First-principles data

formula, space group, case, measured, functional, remark, result
In3NAs2, P3m1, on the lattice of In3NP2, -, DFT (PBEsol), -, density of states within about 0.4 eV of the Fermi level 0.094 states/eV per atom
tetragonal silicon disulfide, I-42d, -, -, PET-OMAD-S (machine-learned potential), -, elastic constant C44 30.78 GPa; Poisson's ratio (Hill average) 0.240; longitudinal speed of sound in a polycrystal 4.317 km/s; transverse speed of sound in a polycrystal 2.523 km/s; elastic Debye temperature 298.4 K
AgNi5, Pmmm, -, -, EAM (force field), -, lowest optical phonon at the zone centre (negative if imaginary) 78.69 cm⁻¹
InS, Cmcm, -, InS (Pnnm): volume = 23.29 Å³/atom (diffraction), HSE12, -, volume 22.2 Å³ per atom
monoclinic MoSbAs, C2/m, -, -, r2SCAN meta-GGA, -, volume 19.7 Å³ per atom
trigonal HfZr2S2Se4, P3m1, +0.75% biaxial strain parallel to (0001), -, PET-OMAD-S+D3(BJ) (machine-learned potential), -, volume 22.0 Å³ per atom
orthorhombic Al3As2Sb, Imm2, +3% biaxial strain parallel to (010), -, DFT (PBEsol), -, volume 26.0 Å³ per atom
tetragonal cadmium diarsenide (CdAs2), I4_122, -1.6% uniaxial deformation along [001], -, HSE06 hybrid DFT, -, volume 25.4 Å³ per atom
tetragonal Na2HgF5, P4/mmm, -, -, DFT (PBEsol), -, lowest optical phonon at the zone centre (negative if imaginary) -140.4 cm⁻¹
triclinic BaCuO4, P-1, -, -, DFT (PBEsol), -, formation energy -1.22 eV per atom
8H-zinc sulfide, P6_3mc, "+1.6% biaxial strain parallel to (11-20), zero out-of-plane strain", -, DFT (PBEsol), -, "energy relative to the unstrained cell 5.444 meV/atom; mean in-plane stress, positive in tension 2.748 GPa"
orthorhombic Cu2In, Cmcm, +1.5% biaxial strain parallel to (001), -, HISS, -, calculated band gap 0.00 eV
orthorhombic BaZnTe2O7, Ama2, -, -, MACE-MPA-0 (machine-learned potential), -, lowest optical phonon at the zone centre (negative if imaginary) 52.36 cm⁻¹
B2PAs, P-4m2, at 8 GPa, -, HSE06 hybrid DFT, -, calculated band gap 1.75 eV
cubic CuPdAs, F-43m, -, -, DFT (PBEsol), -, bulk modulus 134 GPa
trigonal sodium hexachloroplumbate (Na2PbCl6), P-3m1, -, -, r2SCAN meta-GGA, -, formation energy -1.32 eV per atom
rhombohedral MgZn2WO6, R3, -, -, r2SCAN meta-GGA, without LO-TO splitting, highest zone-center phonon frequency 828 cm⁻¹
chalcopyrite zinc tin antimonide, -, -0.75% biaxial strain parallel to (110), unstrained ZnSnSb2 (I-42d): band gap = 0.4 eV, HISS, -, calculated band gap 0.93 eV
cubic RhRu, Pm-3m, at the lattice parameters of RhAl, -, optB88-vdW, -, density of states within about 0.2 eV of the Fermi level 2.182 states/eV per atom; mean Fermi velocity 2.986 10⁵ m/s
orthorhombic Pd2Au, Immm, -, -, HSE06 hybrid DFT, -, calculated band gap 0.00 eV
monoclinic ordered LiSn0.5Ge0.5Se0.5S1.5, Cm, -, -, HSE06 hybrid DFT, -, density 3.496 g/cm³; mean distance to the nearest neighbour 2.347 Å; lattice constant a 8.471 Å; lattice constant b 9.220 Å; lattice constant c 6.043 Å; β of the conventional cell 130.0 °
tetragonal AlRh2Ni, P4/mmm, -, -, HSE06 hybrid DFT, "doubtful: a missing or small moment may come from starting with too little spin, or none", density of states within about 0.4 eV of the Fermi level 0.553 states/eV per atom; highest zone-centre vibration of the computed cell 354.5 cm⁻¹
cubic cadmium selenide (CdSe), Fm-3m, +2% biaxial strain parallel to (001), "unstrained CdSe (wurtzite, P63mc): zone-centre TO phonon = 166 cm⁻¹ (A1 (E parallel to c))", r2SCAN meta-GGA, without LO-TO splitting, highest zone-center phonon frequency 116 cm⁻¹
cubic Li6PO5I, F-43m, -, -, r2SCAN meta-GGA, -, lowest optical phonon at the zone centre (negative if imaginary) 126.9 cm⁻¹; mean electronic relative permittivity 2.951; long-wavelength refractive index (mean over directions) 1.718; birefringence (extraordinary less ordinary index) 0.000